{"formula": "LiFe2ZnAs2", "sg": "Pmma", "case": "+2% biaxial strain in the (001) plane", "xc": "LDA", "calculated band-gap energy [eV]": 0.0}
{"formula": "ordered In0.25Ga0.75Te0.5Se0.5", "sg": "P3m1", "case": "-4.5% equibiaxial strain in (0001)", "xc": "HSE06+D3(BJ)", "remark": "doubtful: the step to a band edge, which was taken from another method's bands, may not hold here", "calculated band-gap energy [eV]": 0.6}
{"formula": "GaAl4PAs4", "sg": "R3m", "xc": "r2SCAN", "calculated band-gap energy [eV]": 1.6}
{"formula": "SnZrWSe6", "sg": "P3m1", "case": "at 6 GPa", "xc": "SCAN", "calculated band-gap energy [eV]": 0.0}
{"formula": "ordered Sc0.6In0.4N", "sg": "R-3m", "xc": "PBE", "calculated band-gap energy [eV]": 1.2}
{"formula": "MgRh4O8", "sg": "R3m", "xc": "WC", "calculated band-gap energy [eV]": 0.0}
{"formula": "cubic perovskite caesium cadmium chloride", "xc": "PBEsol", "calculated band-gap energy [eV]": 1.7, "expt.": "CsCdCl3 (P63/mmc): optical gap = 4.75 eV (optical absorption)"}
{"formula": "In3AlGa2N6", "sg": "P31m", "case": "uniaxial [0001] strain of -3%", "xc": "PBE0@PBE", "calculated band-gap energy [eV]": 2.5}
{"formula": "Fe5Co3Pt2", "sg": "P4/mmm", "case": "(001)-plane biaxial strain: -3%, cell clamped out of plane", "xc": "PW91", "calculated band-gap energy [eV]": 0.0}
{"formula": "GaB3P4", "sg": "Amm2", "case": "Imm2 ordering", "xc": "HSE06@PBE", "calculated band-gap energy [eV]": 0.9}
{"formula": "ordered Ba0.5Ca0.5ZrO3", "sg": "Amm2", "xc": "TPSS", "calculated band-gap energy [eV]": 3.5}
{"formula": "10H-ZnS", "sg": "P63mc", "xc": "HSE06@PBE", "calculated band-gap energy [eV]": 3.2, "expt.": "ZnS (phase not stated): band gap = 3.8 eV (298 K)"}
{"formula": "ordered Hf0.8Zr0.2N", "sg": "I4/mmm", "case": "+2% equibiaxial strain in (001)", "xc": "PBEsol", "calculated band-gap energy [eV]": 0.0}
{"formula": "silver(I) carbonate (Ag2CO3)", "sg": "C2/m", "xc": "mBJ", "calculated band-gap energy [eV]": 2.4, "expt.": "Ag2CO3 (monoclinic, P21/m): band gap = 2.36 eV (powder, UV-vis diffuse reflectance)"}
{"formula": "Sr2PbGeO6", "sg": "Fm-3m", "xc": "rSCAN", "calculated band-gap energy [eV]": 0.0}
{"formula": "Ga5AlN6", "sg": "R3", "case": "-1.6% equibiaxial strain in (0001)", "xc": "PBEsol", "calculated band-gap energy [eV]": 2.3}
{"formula": "PbCdSSe", "sg": "R3m", "xc": "PBEsol0", "calculated band-gap energy [eV]": 2.6}
{"formula": "L12 ScIn3", "xc": "vdW-DF-cx", "calculated band-gap energy [eV]": 0.0}
{"formula": "manganese disulphide (MnS2)", "sg": "Pa-3", "case": "same cell size and shape as MnSe2", "xc": "PBEsol", "calculated band-gap energy [eV]": 0.0, "expt.": "unstrained MnS2 (Pa-3): band gap = 2.0 eV (approximate value quoted from Zhou et al.)"}
{"formula": "KLiO", "sg": "F-43m", "xc": "WC", "calculated band-gap energy [eV]": 2.4}
{"formula": "Al2SeS", "sg": "P-6m2", "case": "-1.5% biaxial strain in the (0001) plane", "xc": "r2SCAN+rVV10", "calculated band-gap energy [eV]": 1.6}
{"formula": "BiIr2NbS8", "sg": "Pmn21", "case": "-2% equibiaxial strain in (001)", "xc": "PBE+D3(BJ)", "calculated band-gap energy [eV]": 0.0}
{"formula": "CoGa2", "sg": "P4/mmm", "xc": "PBE", "calculated band-gap energy [eV]": 0.0}
{"formula": "aluminium antimonide (AlSb)", "case": "uniaxial strain ∥ [110]: +1.6%, transverse dimensions constant", "xc": "PBE0", "calculated band-gap energy [eV]": 2.3, "expt.": "unstrained AlSb (F-43m): band gap = 1.58 eV (indirect)"}